| Formula | Symmetry | Case | Functional | Remark | Result | experiment |
|---|---|---|---|---|---|---|
| Ti₃CN₂ | P4/nmm | (100)-oriented surface, 6.0 Å thick film | r²SCAN | - | calculated band gap Eg 0.00 eV | - |
| Ti2MnIr2CuGa2 | P-4m2 | neutral Ti-on-Cu antisite, 32-atom cell, from the pure elements | MACE-MPA-0 (machine-learned potential) | - | E_form -0.33 eV | - |
| Gd₂CuS₂Te₂O₁₄ | P1̄ | neutral oxygen vacancy (site 7 of 7), 42-atom supercell, referenced to the pure elements | MACE-MPA-0+D3(BJ) (machine-learned potential) | - | E_form 3.13 eV | - |
| ZnSi₃O₇ | Cc | neutral silicon-on-zinc antisite, cell size N_atoms = 44 | r²SCAN | - | calculated largest energy gap near the Fermi level 3.666 eV; calculated energy gap between occupied and unoccupied states 3.666 eV | - |
| Au₅Cu₃ | P4/mmm | (110)-oriented surface, 4.0 Å thick film | MACE-MPA-0 (machine-learned potential) | - | γ_surf 0.96 J m-2 | - |
| ordered Cs₀.₅Rb₀.₅CuF₃ | I422 | - | WC | doubtful: it includes the strain energy of another functional's geometry | heat of formation -2.04 eV atom⁻¹ | - |
| CuInSn₂ | P4/mmm | (110)-oriented surface, 6.8 Å thick film | r²SCAN | - | DOS within ~0.2 eV of EF 0.305 states/eV per atom | - |
| PtAg₅ | P6̄2m | (101̄0)-oriented surface, 12.8 Å thick film | r2SCAN+SOC | - | DOS within ~0.2 eV of EF 0.287 states/eV per atom | - |
| Rb₃K₃Cd₆As₅P | P31m | - | GGA-PBEsol | - | ΔH_mix relative to RbKCd₂P₂ (P3̄m1) and RbKCd₂As₂ (P3̄m1) 1.039 meV atom⁻¹ | - |
| Cs₂AgCuO₄ | Amm2 | - | r²SCAN | - | a-axis lattice constant 5.722 angstrom; lattice constant b 5.232 angstrom; lattice parameter c 12.39 angstrom | - |
| ScHfCu | I4mm | (110) surface, 11.1 Å film | GGA-PBEsol | - | calculated band gap Eg 0.00 eV | - |
| LuB₂C | Pbam | nitrogen substituting for carbon, 1 out of 8 | r²SCAN | - | DOS within ~0.4 eV of EF 0.180 states/eV per atom | - |
| Sc₂Ni₆B | Fm3̄m | aluminum substituting for boron, 1 out of 4 | HSE06 | doubtful: the average over energy may be far from the value at the Fermi level itself, and can even change the other way | DOS within ~0.4 eV of EF 0.410 states/eV per atom | - |
| Fe₂Pd₇ | Fmmm | (001)-oriented surface, 11.6 Å thick film | PBEsol+DMFT | - | calculated band gap Eg 0.00 eV | - |
| Cd6SSe2Te3 | C222 | Sb substituting for Se, 1 in 4 | r2SCAN+D4 | doubtful | net spin magnetic moment per cell 0.184 μB; maximum local spin moment 0.059 μB | - |
| Zr₂TiV₆Mn₃ | Immm | - | r²SCAN | - | calculated band gap Eg 0.00 eV | - |
| cadmium diphosphide | Pna2₁ | titanium substituting for cadmium, 1 out of 8 | r²SCAN | - | calculated largest energy gap near the Fermi level 0.637 eV; calculated energy gap between occupied and unoccupied states 0.637 eV | undoped CdP2 (P43212): band gap 2.06 eV (single crystal, 300 K) |
| ordered Li₂S₀.₅Se₀.₅ | P4/mmm | - | PET-OMat-S+D3(BJ) (machine-learned potential) | - | mean atomic volume 15.5 Å³/atom | - |
| Ta₄Cr₃WN₄ | I4mm | - | MACE-MPA-0 (machine-learned potential) | - | mean atomic volume 11.4 Å³/atom | - |
| ScGa5Al2N8 | Cm | Fe substituting for Ga (site 5 of 5), 1 in 10 | r2SCANh | - | calculated largest energy gap near the Fermi level 2.767 eV; calculated energy gap between occupied and unoccupied states 2.767 eV; net spin magnetic moment per cell 5 μB; maximum local spin moment 3.857 μB | - |
| CoCu3Al | I4mm | - | HSE06 | doubtful: it includes the strain energy of another functional's geometry | heat of formation -0.02 eV atom⁻¹ | - |
| MgBePbGeP₄ | I4̄ | - | GGA-PBEsol | - | heat of formation -0.15 eV atom⁻¹ | - |
| chalcopyrite silver aluminum selenide | - | chromium substituting for silver, 1 out of 10 | GGA-PBEsol | - | net spin magnetic moment per cell 4.931 μB; maximum local spin moment 3.916 μB | - |
| Zr₂Nb₂CN | P4mm | hafnium substituting for zirconium (next to 1 N), 25% Hf doping | HSE12+SOC | - | DOS within ~0.4 eV of EF 0.359 states/eV per atom | - |
| Ag₁₂In₃Au | Fmm2 | - | MACE-MPA-0 (machine-learned potential) | - | B0 73 GPa | - |
| ordered ZnSn₀.₅Si₀.₅As₂ | I4̄ | indium substituting for zinc (site 1 of 2), 1 out of 8 | mTASK | - | calculated largest energy gap near the Fermi level 1.372 eV; calculated energy gap between occupied and unoccupied states 0.000 eV | - |
| Hg2Zn3Se4Te | Imm2 | (010) surface, 8.4 Å film | HSE06 | - | calculated band gap Eg 1.28 eV | - |
| SbSe2 | - | S substituting for Se (3-fold site) in a sheet, 1 in 48 | GGA-PBEsol | - | valence band maximum below the vacuum level 5.06 eV | - |
| Cs₂PdS₂ | Immm | (010)-oriented surface, 14.7 Å thick film | mTASK | - | EA 1.91 eV | - |
| gittinsite (CaZrSi₂O₇) | - | - | GGA-PBEsol | - | calculated band gap Eg 4.86 eV | - |
| Co2Ag2Cu | - | (001) film, about 11 Å thick (on the ordered crystal's own axes), with Ru for the outermost Ag | HSE06 | - | DOS within ~0.2 eV of EF 0.409 states/eV per atom; spin polarization near EF -39.80 %; maximum local spin moment 2.237 μB | - |
| MgMo₂Si₂ | P4/mbm | (100)-oriented surface, 13.2 Å thick film | HSE06 | - | electron work function 4.19 eV | - |